Mn₄Pd₄Pt₅ (space group I4/m) / r²SCAN / average volume per atom 14.9 Å3/atom
As₂Cs₂LuNa (space group Ibam) / r²SCAN+rVV10 / average volume per atom 34.0 Å3/atom
Cu₄KO₁₂P₃ (space group P-1) / r²SCAN / average volume per atom 11.9 Å3/atom; vs lab value: volume 11.85 Å³/atom (diffraction)
Al₃Co₂V (space group P4/mmm) / r²SCAN / average volume per atom 12.5 Å3/atom
CoGaRhO4 (space group P4122) / r²SCAN+U / average volume per atom 10.7 Å3/atom
Ag₂PSe₅ (space group P1) / r²SCAN+rVV10 / average volume per atom 24.5 Å3/atom
B₆Fe₂₁Mo₂ (space group Fm-3m) / r²SCAN / average volume per atom 10.4 Å3/atom
CuF₆Zn₂ (space group P4₂/mnm) / r²SCAN / average volume per atom 11.4 Å3/atom
O₆U₂Y (space group Imm2) / r²SCAN+U / average volume per atom 13.1 Å3/atom
Ba2Ag3AlGe4 (space group P-4m2) / r²SCAN / average volume per atom 22.9 Å3/atom
Li₃Sb₂Sm (space group P-3m1) / r²SCAN / average volume per atom 21.9 Å3/atom
BaAg2SiSeS3 (space group Cm) / r²SCAN / average volume per atom 23.9 Å3/atom
CrGaS₃ (space group C2/c) / r²SCAN / average volume per atom 18.8 Å3/atom
Ba2RhP (space group Amm2) / r²SCAN+rVV10 / average volume per atom 28.3 Å3/atom
Ga₂NiY (space group Cmcm) / r²SCAN / average volume per atom 17.1 Å3/atom; vs lab value: volume 17.18 Å³/atom (diffraction)
SeZn (space group P4₂/mnm) / r²SCAN / average volume per atom 23.9 Å3/atom; vs lab value: SeZn (F-43m): volume 22.55 Å³/atom (diffraction)
BaCaCrF7 (space group P21/c) / r²SCAN+U / average volume per atom 14.2 Å3/atom
AgMnSe2 (space group Pm) / r²SCAN / average volume per atom 22.0 Å3/atom
Cl₅Cu₂Rb₂ (space group Ima2) / r²SCAN+U+rVV10 / average volume per atom 26.1 Å3/atom
Fe₃NbO₂₄P₆V₂ (space group R3) / r²SCAN+U / average volume per atom 12.3 Å3/atom
BaGe₆ (space group Cmcm) / r²SCAN / average volume per atom 23.1 Å3/atom; vs lab value: volume 22.73 Å³/atom (293 K, diffraction)
BaCaMgZn (space group F-43m) / r²SCAN / average volume per atom 32.7 Å3/atom
Pd15Zn4Bi (space group P4/mmm) / r²SCAN / average volume per atom 15.1 Å3/atom
Fe₄GaV (space group C2/m) / r²SCAN / average volume per atom 12.3 Å3/atom
Eu₂F₅ (space group C2/c) / r²SCAN / average volume per atom 14.5 Å3/atom
Sc6SbAs3P2 (space group C2/m) / r²SCAN / average volume per atom 20.7 Å3/atom
La5PdGa4 (space group P4/mmm) / r²SCAN / average volume per atom 26.4 Å3/atom
CsKTe₂Tl₂ (space group P-3m1) / r²SCAN+rVV10 / average volume per atom 38.1 Å3/atom
HoKSe₃Zn (space group Cmcm) / r²SCAN+rVV10 / average volume per atom 26.4 Å3/atom
Hg₂O₆RhTl₂ (space group C2/m) / r²SCAN / average volume per atom 16.2 Å3/atom
Al₃Ni (space group P4₂/n) / r²SCAN / average volume per atom 14.2 Å3/atom
RbPaCl5 (space group C2/c) / r²SCAN+rVV10 / average volume per atom 31.4 Å3/atom